## tetragonal PdPb₂ in I4/mcm, no. 140, (101)-oriented surface, 6.8 Å thick film
PBE results
average DOS within approximately ±0.2 eV of the Fermi level: 0.781 states/eV per atom

## zinc blende ZnTe, (110)-oriented surface, 4.3 Å thick film
SevenNet-l3i5 (machine-learned potential) results
surface energy γ: 0.2 J/m²
experiment: surface energy 0.56 J/m² ((110) face, fracture energy, fracture experiments)

## hexagonal ordered W₀.₅Mo₀.₅SSe in P6̄m2, no. 187, Nb at the W position (Nb_W), 1 in every 4 substituted
PBE+D3(BJ) results
computed widest DOS gap near the Fermi level EF: 0.337 eV
computed HOMO-LUMO gap: 0.000 eV
experiment: W0.5Mo0.5SSe (alloy, P63/mmc): optical gap 1.74 eV (nanostructure, UV-Vis absorbance)

## Cd4SSe3 in Cm, (010) surface, 6.4 Å film
PBEsol results
computed E_gap: 1.8 eV

## rhombohedral InCu₃O₂ in R3̄m, no. 166, (0001)-oriented surface, 6.5 Å thick film
PBE+D3(BJ) results
computed direct band gap: 0.924 eV

## SnSSe in P3m1, neutral Se-on-Sn antisite (site 1 of 2), 24-atom cell, from the pure elements
PET-MAD-S 1.6 (machine-learned potential) results
remark: doubtful: it includes the strain energy of another functional's geometry
defect formation enthalpy ΔHf: 2.1 eV

## orthorhombic Pb₂SnSe₂Te in Imm2, no. 44, (100)-oriented surface, 8.7 Å thick film
HSE06 results
electron affinity χ: 3.7 eV

## orthorhombic strontium chloride in Pnnm, no. 58, Br at the Cl position (Br_Cl), 1 in every 16 substituted
PBEsol results
substitution energy: 0.4 eV